Simulation summary

Task: estimate the DFT-PBE result for silicon carbide (P3m1).
Answer: computed smallest direct gap 2.854 eV
As measured, SiC (cubic, F-43m) has a smallest direct gap of 6.0 eV (300 K).

Task: estimate the HSE06+D3(BJ) result for CdHgBe2Se4 (P3m1).
Answer: computed smallest direct gap 1.498 eV

Task: estimate the DFT-r2SCAN result for Cs2Sn2Cl3Br3 (Pmm2) ((001) plane strained biaxially by +2.4%).
Answer: computed smallest direct gap 1.319 eV
Measurements on unstrained CsSnCl1.5Br1.5 (alloy, Pm-3m) find a band gap of 2.26 eV (diffuse reflectance).

Task: estimate the revTPSS result for Al3B2As5 (R3m).
Answer: computed smallest direct gap 0.531 eV

Q: What does PBEsol0 give for Ba2TiSnO6 (P4/mmm) ((001) plane strained biaxially by +3%)?
A: The computed smallest direct gap is 4.063 eV.

Task: estimate the HSE06@PBE result for CsNiCl3-type cesium cadmium bromide (+1.8% shear, axes [11-20] and [1-100]).
Answer: computed smallest direct gap 3.994 eV
When unstrained CsCdBr3 (P63/mmc) is measured, the optical gap is 4.1 eV (experimental value quoted from earlier work).

Q: What does PBE0@PBE give for α-aluminium phosphate ((11-20) plane strained biaxially by -1.6%)?
A: The computed smallest direct gap is 8.675 eV.

Task: estimate the HSE06@PBE result for Ca2BiTaO6 (I4/m).
Answer: computed smallest direct gap 3.615 eV

Q: What does PBE0@PBE give for Al3PAs2 (Imm2) (+1% axial strain in the [010] direction)?
A: The computed smallest direct gap is 2.953 eV.

Task: estimate the WC result for Ga5PAs4 (I-4) ((001) plane strained biaxially by +1.5%).
Answer: computed smallest direct gap 0.364 eV
Measurements on GaP0.2As0.8 (alloy, F-43m) find a band gap of 1.67 eV (polycrystal, 1e+17 carriers per cm³, 300 K, direct, electroreflectance).

Task: estimate the PBE+D3(BJ) result for Al2PAs (Pmn2_1).
Answer: computed smallest direct gap 1.450 eV

Task: estimate the LDA (VWN) result for Sc2Ge2Te5 (P-3m1) (+6.75% shear, axes [1-100] and [0001]).
Answer: computed smallest direct gap 0.769 eV

Task: estimate the DFT-HSE06 result for CuInSi2O6 (C2/c).
Answer: computed smallest direct gap 2.961 eV

Task: estimate the PBE+D3(BJ) result for Ga4AlAs5 (Imm2) (+2.25% uniaxial strain along [010]).
Answer: computed smallest direct gap 0.605 eV
Experimentally, Al0.2Ga0.8As (alloy, F-43m) has a band gap of 1.7 eV (film, host layers of quantum well solar cell).

Q: What does PBEsol+D3(BJ) give for Al6P4SbAs (Cm)?
A: The computed smallest direct gap is 1.038 eV.

Q: What does HSE06@PBE give for antifluorite lithium sulfide?
A: The computed smallest direct gap is 5.255 eV.